First-principles data

Measurements on SrV2O6 (Pnma) find a volume of 12.49 Å³/atom (diffraction). Within DFT-r2SCAN, strontium metavanadate (SrV2O6) in No. 12 is found to have a volume of 15.4 Å³ per atom.
Li2MgSe2 in P42/nmc was studied in r²SCAN+rVV10, where its volume equals 21.0 Å³ per atom.
Within DFT-r2SCAN, Tm2BeB3C2 in No. 26 is found to have a volume of 10.7 Å³ per atom.
Measurements on K3Ta3O6(BO3)2 (P-62m) find a volume of 13.02 Å³/atom (diffraction). K3Ta3O6(BO3)2 in P-62m was studied in DFT-r2SCAN, where its volume equals 13.1 Å³ per atom.
HfTiNb3Tc in No. 99 was studied in DFT-PBEsol, where its volume equals 17.1 Å³ per atom.
GeV2O6 in No. 12 was studied in r²SCAN+U, where its volume equals 10.1 Å³ per atom.
Within DFT-r2SCAN, Zr8Os in R-3 (no spin) is found to have a volume of 22.0 Å³ per atom.
Within DFT-PBEsol, Li4PdPt in P6/mmm is found to have a volume of 13.3 Å³ per atom.
ScZr3N4 in No. 221 was studied in DFT-r2SCAN, where its volume equals 11.9 Å³ per atom.
CaLuHf2N4 in No. 166 was studied in DFT-r2SCAN, where its volume equals 12.6 Å³ per atom.
Experimentally, SnO (P4/nmm) has a volume of 17.48 Å³/atom (diffraction). Within r²SCAN+rVV10, tin monoxide (SnO) in No. 29 is found to have a volume of 19.0 Å³ per atom.
Be3InPS3 in No. 160 was studied in r²SCAN+rVV10, where its volume equals 17.1 Å³ per atom.
Measurements on Ba2NiTeO6 (R-3m) find a volume of 13.87 Å³/atom (diffraction). Within r²SCAN+U, Ba2NiTeO6 in No. 12 is found to have a volume of 14.0 Å³ per atom.
Measurements on KZnAs (P63/mmc) find a volume of 26.43 Å³/atom (diffraction). Within r²SCAN+rVV10, KZnAs in P63/mmc is found to have a volume of 25.7 Å³ per atom.
Hf3N4H in No. 99 was studied in DFT-r2SCAN, where its volume equals 11.1 Å³ per atom.
Ba2ZnTeO6 in No. 225 was studied in DFT-HSE06, where its volume equals 13.5 Å³ per atom.